Task: estimate the r2SCAN+U result for Fe₉Si₅O₂₀ (C2).
Answer: mean atomic volume 10.1 Å3/atom

Task: estimate the DFT-r2SCAN result for TiTa3SiB (Aem2).
Answer: mean atomic volume 14.6 Å3/atom

Task: estimate the r2SCAN+rVV10 result for CsNaWS₄ (I4̄).
Answer: mean atomic volume 30.8 Å3/atom

Q: What does vdW-DF-cx give for AgRuO3 (R-3)?
A: The mean atomic volume is 12.4 Å3/atom.

Q: What does DFT-r2SCAN give for Mg₅Ni₃Mn₂O₉ (P4/mmm)?
A: The mean atomic volume is 9.6 Å3/atom.

Q: What does r2SCAN+rVV10 give for elpasolite Rb₂KScF₆?
A: The mean atomic volume is 18.0 Å3/atom.
As measured, Rb2KScF6 (Fm-3m) has a volume of 18.34 Å³/atom (300 K, diffraction).

Q: What does DFT-r2SCAN give for Na₃TaTe₄ (P4̄3m)?
A: The mean atomic volume is 53.9 Å3/atom.

Q: What does DFT-r2SCAN give for LaNi2As2 (I4/mmm)?
A: The mean atomic volume is 17.3 Å3/atom.

Task: estimate the r2SCAN+U result for LiVTcO₅ (P1̄).
Answer: mean atomic volume 12.0 Å3/atom

Task: estimate the DFT-PBE result for PbSe (Cmcm).
Answer: mean atomic volume 30.2 Å3/atom
Experimentally, PbSe (Fm-3m) has a volume of 28.67 Å³/atom (298 K, diffraction).

Q: What does DFT-PBE give for IrSi₂ (Fm3̄m)?
A: The mean atomic volume is 15.6 Å3/atom.

Task: estimate the r2SCAN+U result for K₂FeF₇ (I4/mmm).
Answer: mean atomic volume 15.0 Å3/atom

Q: What does DFT-r2SCAN give for Zr₆N₇ (R3)?
A: The mean atomic volume is 11.9 Å3/atom.

Q: What does r2SCAN+rVV10 give for CoAsS₃ (Pnma)?
A: The mean atomic volume is 17.3 Å3/atom.

Q: What does r2SCAN+rVV10 give for (NH₄)₂B₄O₇·H₂O (Cc)?
A: The mean atomic volume is 9.1 Å3/atom.

Task: estimate the r2SCAN+D4 result for LiCl·H₂O (Pmma).
Answer: mean atomic volume 11.0 Å3/atom
Measurements on LiH2ClO (Cmcm) find a volume of 11.10 Å³/atom (diffraction).